Simulation summary

Formula & Space group & Case & lab value & Functional & Remark & Result \\
\hline
niobium silicide (Nb3Si2) & P4/mbm & substitutional Ag impurity at the Si site (AgSi), 1/12 substitution & - & vdW-DF3-opt1 & - & density of electronic states g(E) within roughly 0.4 eV on either side of the Fermi level 0.546 states/eV per atom \\
manganese platinum phosphide (MnPt5P) & P4/mmm & - & ordered moment = 3.051 μB (for Mn, 9 K, powder neutron diffraction) & HSE06 & - & density of electronic states g(E) within roughly 0.4 eV on either side of the Fermi level 0.317 states/eV per atom; spin polarisation in the vicinity of the Fermi level 13.22 %; maximum site-projected spin moment 4.458 μB \\
scandium manganese iron boride (ScMnFeB2) & I-4m2 & - & - & r2SCAN & - & density of electronic states g(E) within roughly 0.4 eV on either side of the Fermi level 0.468 states/eV per atom; spin polarisation in the vicinity of the Fermi level 2.30 %; maximum site-projected spin moment 2.112 μB \\
AlB2-type ScB2 & P6/mmm & - & - & rSCAN & - & density of electronic states g(E) within roughly 0.4 eV on either side of the Fermi level 0.275 states/eV per atom \\
Mg-Rh-Au-Cu compound Mg4Rh2AuCu & R-3m & - & - & GAM & - & density of electronic states g(E) within roughly 0.4 eV on either side of the Fermi level 0.399 states/eV per atom \\
Si4CSn2Ge & Cm & - & - & HSE06 & - & density of electronic states g(E) within roughly 0.4 eV on either side of the Fermi level 0.133 states/eV per atom \\
La2Pd3AgGe4 & C222 & Si substituting for Ge (site 1 of 3), 1 in 12 & - & rev-vdW-DF2 & - & density of electronic states g(E) within roughly 0.4 eV on either side of the Fermi level 0.475 states/eV per atom \\
Ir-Co-Zn compound IrCoZn & I4mm & - & - & HSE06 & doubtful: the cells may be in different spin or electronic states, so their differences needn't come from the stated change & density of electronic states g(E) within roughly 0.4 eV on either side of the Fermi level 0.422 states/eV per atom; spin polarisation in the vicinity of the Fermi level 4.12 %; maximum site-projected spin moment 2.072 μB \\
Y4AlS3 & Cmmm & neutral Al vacancy, 32-atom cell & - & HSE06 & - & density of electronic states g(E) within roughly 0.4 eV on either side of the Fermi level 0.337 states/eV per atom \\
LaNi4Zn2 & I4/mmm & neutral Ni-on-Zn antisite, 28-atom cell & - & PBEsol & - & density of electronic states g(E) within roughly 0.4 eV on either side of the Fermi level 0.942 states/eV per atom \\
Sc3CoAu2 & P4/mmm & neutral Au-on-Sc antisite (14-fold site), 24-atom cell & - & HSE06 & - & density of electronic states g(E) within roughly 0.4 eV on either side of the Fermi level 0.397 states/eV per atom; spin polarisation in the vicinity of the Fermi level 17.15 %; total spin magnetic moment of the cell 1.735 μB; maximum site-projected spin moment 1.650 μB \\
hafnium zirconium nitride (Hf3Zr5N8) & R-3m & substitutional Ta impurity at the Zr site (TaZr) (site 3 of 3), 1/10 substitution & - & HSEsol & - & density of electronic states g(E) within roughly 0.4 eV on either side of the Fermi level 0.263 states/eV per atom \\
hafnium titanium tungsten carbide (Hf3Ti2W3C4) & P3m1 & neutral W vacancy (VW) (site 3 of 3), 48-atom supercell & - & PBEsol & - & density of electronic states g(E) within roughly 0.4 eV on either side of the Fermi level 0.736 states/eV per atom \\
D024 Pt3Ti & - & substitutional Bi impurity at the Ti site (BiTi) (site 2 of 2), 1/12 substitution & - & r2SCAN+SOC & - & density of electronic states g(E) within roughly 0.4 eV on either side of the Fermi level 0.517 states/eV per atom \\
magnesium scandium selenide (MgScSe2) & P-3m1 & substitutional Cl impurity at the Se site (ClSe) (next to 3 Mg and 3 Sc), 1/18 substitution & - & AM05 & - & density of electronic states g(E) within roughly 0.4 eV on either side of the Fermi level 0.415 states/eV per atom \\
tantalum copper germanide (TaCuGe2) & P4/nmm & neutral antisite Cu on the Ta sublattice (CuTa), 32-atom supercell & - & PBEsol & - & density of electronic states g(E) within roughly 0.4 eV on either side of the Fermi level 0.257 states/eV per atom \\
titanium boride (TiB2) & P-3m1 & - & - & r2SCAN & - & density of electronic states g(E) within roughly 0.4 eV on either side of the Fermi level 0.130 states/eV per atom \\
Mo-Co-Al compound MoCo6Al & P-6m2 & substitutional Fe impurity at the Co site (FeCo) (site 2 of 2), 1/18 substitution & - & PBEsol & - & density of electronic states g(E) within roughly 0.4 eV on either side of the Fermi level 1.208 states/eV per atom; spin polarisation in the vicinity of the Fermi level -32.72 %; total spin magnetic moment of the cell 15.45 μB; maximum site-projected spin moment 2.062 μB \\
LuCuSi & P63/mmc & - & - & r2SCAN+SOC & - & density of electronic states g(E) within roughly 0.4 eV on either side of the Fermi level 0.337 states/eV per atom \\
LaPdNi3B & P6/mmm & - & - & r2SCAN & - & density of electronic states g(E) within roughly 0.4 eV on either side of the Fermi level 0.439 states/eV per atom \\
PtAgBi6 & R-3 & neutral Ag vacancy, 32-atom cell & - & HSE06 & - & density of electronic states g(E) within roughly 0.4 eV on either side of the Fermi level 0.444 states/eV per atom \\
barium zirconium chromium oxide (Ba3ZrCr2O9) & P-3m1 & - & - & SOGGA & - & density of electronic states g(E) within roughly 0.4 eV on either side of the Fermi level 0.355 states/eV per atom; spin polarisation in the vicinity of the Fermi level 98.57 %; maximum site-projected spin moment 1.907 μB \\
Nb3As2P & Imm2 & neutral P-on-As antisite (site 2 of 3), 36-atom cell & - & HSE06 & - & density of electronic states g(E) within roughly 0.4 eV on either side of the Fermi level 0.174 states/eV per atom \\
FeCoSi & P-62m & neutral Fe-on-Co antisite, 27-atom cell & - & AM05 & - & density of electronic states g(E) within roughly 0.4 eV on either side of the Fermi level 0.901 states/eV per atom; spin polarisation in the vicinity of the Fermi level -54.81 %; total spin magnetic moment of the cell 26.11 μB; maximum site-projected spin moment 2.384 μB \\
AlB2-type ZrB2 & - & substitutional Cu impurity at the Zr site (CuZr), 25% Cu substitution & - & r2SCAN & - & density of electronic states g(E) within roughly 0.4 eV on either side of the Fermi level 0.242 states/eV per atom \\
PtY4Se2S & P2/m & - & - & HSE06 & - & density of electronic states g(E) within roughly 0.4 eV on either side of the Fermi level 0.454 states/eV per atom \\
Hf4GeC2Bi & P-6m2 & neutral N interstitial, 32-atom cell & - & r2SCAN & - & density of electronic states g(E) within roughly 0.4 eV on either side of the Fermi level 0.350 states/eV per atom \\
Ta-Cr-Ru compound Ta2CrRu & Fm-3m & neutral Ru vacancy (VRu), 32-atom supercell & - & HSE06 & - & density of electronic states g(E) within roughly 0.4 eV on either side of the Fermi level 0.296 states/eV per atom \\
In3Te4 & P-43m & Cd substituting for In, 1 in 12 & - & r2SCAN+rVV10+SOC & - & density of electronic states g(E) within roughly 0.4 eV on either side of the Fermi level 0.420 states/eV per atom \\
Ta-Nb-Fe compound Ta3Nb4Fe & P4/mmm & neutral Fe vacancy (VFe), 32-atom supercell & - & r2SCAN+rVV10 & - & density of electronic states g(E) within roughly 0.4 eV on either side of the Fermi level 1.144 states/eV per atom; spin polarisation in the vicinity of the Fermi level -2.05 %; maximum site-projected spin moment 2.364 μB \\
zirconium molybdenum nitride (ZrMoN2) & R-3 & neutral antisite Mo on the Zr sublattice (MoZr) (site 2 of 2), 48-atom supercell & - & r2SCAN & - & density of electronic states g(E) within roughly 0.4 eV on either side of the Fermi level 0.305 states/eV per atom \\
Rh-Pd compound Rh3Pd & I4/mmm & neutral Pd vacancy (VPd), 32-atom supercell & - & PBEsol & - & density of electronic states g(E) within roughly 0.4 eV on either side of the Fermi level 1.476 states/eV per atom \\